We ran GGA-PBEsol on niobium arsenide [I4_1md] (-2.4% biaxial strain in the (001) plane) and found that its mean atomic volume is 16.8 A^3/atom. Experimentally, unstrained NbAs (I41md) has a volume of 17.39 Å³/atom (diffraction).

When Ti2CS2 [I4/mmm] is calculated with PBE+D3(BJ), the mean atomic volume is 16.6 A^3/atom.

When CdHgTe2 [P3m1] is calculated with DFT-LDA, the mean atomic volume is 33.8 A^3/atom.

When Hf4W [P-3m1] (at 0.5 GPa) is calculated with DFT-LDA, the electronic DOS in a window of about ±0.2 eV centered on the Fermi energy is 0.971 states/eV per atom.

When Pd2SeTe [P-6m2] (+1% biaxial strain in the (0001) plane) is calculated with GGA-PBE, the mean atomic volume is 20.6 A^3/atom.

We ran GGA-PBEsol on GeSi3O8 [Immm] (-3% uniaxial strain along [010]) and found that its uniaxial stress (+ tensile, − compressive) is -17.90 GPa.

When NbSeTe [P-6m2] (P-6m2 order with 5% unlike pairs) is calculated with PET-OMat-S (machine-learned potential) (remark: doubtful: it includes the strain energy of another functional's geometry), the energy per atom referenced to the P-6m2-ordered phase with 30% unlike pairs is -7.830 meV/atom.

When VWCr2N2 [P4mm] (on the lattice of NbWCr2N2) is calculated with DFT-LDA (remark: doubtful), the electronic DOS in a window of about ±0.2 eV centered on the Fermi energy is 0.524 states/eV per atom.

When PbNbO3 [Pm-3m] (on the lattice of PbTiO3) is calculated with TPSS, the electronic DOS in a window of about ±0.2 eV centered on the Fermi energy is 0.366 states/eV per atom.

When molybdenum [Im-3m] is calculated with RPBE, the elastic tensor component C44 is 101.0 GPa. In the lab, Mo (Im-3m) shows a C44 of 110 GPa (single crystal, 293 K, ultrasonic).

When rubidium lead trichloride [Pm-3m] (at 2 GPa) is calculated with DFT-LDA, the lattice parameter a is 5.388 angstrom, the mass per unit volume is 4.236 g cm⁻³, the mean nearest-neighbour distance is 2.917 angstrom and the average distance from the Cl site to its 2 nearest neighbors is 2.694 angstrom.

When Cs6Cr2O5 [Cm] is calculated with GGA-PBE (remark: doubtful: the gap is so narrow that the bands may be crossed or inverted), the calculated band-gap energy is 0.12 eV.

When Ir2Au2Ga3Sn3 [Pm] is calculated with GGA-PBE (remark: doubtful: it includes the strain energy of another functional's geometry), the heat of formation is -0.09 eV/atom.

We ran GGA-PBE on hexagonal cadmium telluride (remark: without LO-TO splitting) and found that its highest phonon wavenumber at q = 0 (without LO–TO splitting) is 134 cm⁻¹. As measured, CdTe (F-43m) has a highest zone-centre phonon of 141 cm⁻¹ (Raman scattering).

We ran GGA-PBE on RbCdGeAs2 [P-1] (-3.6% uniaxial strain along [100]) and found that its longest Cd–X distance (X = first-shell neighbor) is 3.267 angstrom and its mean transverse strain ε_trans is 0.744 %.

When MgScGaSnN4 [Pm] (+3.6% biaxial strain in the (100) plane, other dimensions held) is calculated with r²SCAN, the calculated minimum direct band gap is 1.377 eV.